Formula & Space group & System & Functional & Volume [Å³ per atom] & measured \\
\hline
LuPtSn$_2$ & P4/mmm, #123 & - & PBEsol & 20.5 & - \\
In2CS & P3m1 & -1% biaxial strain in the (0001) plane & PBEsol & 20.3 & - \\
ordered In$_{0.5}$Ga$_{0.5}$Se & R3m, #160 & under uniaxial strain of +1.2% in the [11$\bar{2}$0] direction & PBE+D3(BJ) & 26.8 & - \\
LaCeO3 & P3m1 & +0.8% biaxial strain in the (0001) plane & CHGNet 0.3.0 (machine-learned potential) & 16.1 & - \\
Ba2CuO2Te & P4/mmm & +0.5% uniaxial strain along [001] & PET-OMat-S (machine-learned potential) & 22.9 & - \\
PdCdSi & Fmmm, #69 & 1.5 GPa & PBEsol & 16.5 & - \\
rock salt niobium monocarbide & Fm$\bar{3}$m, #225 & - & LAK & 11.5 & volume 11.16 Å³/atom (diffraction) \\
HfWO$_5$ & Pmm2, #25 & - & PET-OMat-S (machine-learned potential) & 14.5 & - \\
Sr2TiRuO6 & I4/m & +1% biaxial strain in the (001) plane & PBE & 12.5 & - \\
ordered PdSe$_{0.5}$Te$_{0.5}$ & P$\bar{6}$m2, #187 & (11$\bar{2}$0) in-plane biaxial strain of +2% & PBE & 20.6 & - \\
ordered Sn$_{0.2}$Si$_{0.8}$C & I$\bar{4}$m2, #119 & (100) in-plane biaxial strain of +3% & GFN1-xTB (tight binding) & 12.2 & - \\
Cu2AlGaO4 & Imm2 & +1% biaxial strain in the (001) plane & PET-OMat-S (machine-learned potential) & 10.9 & - \\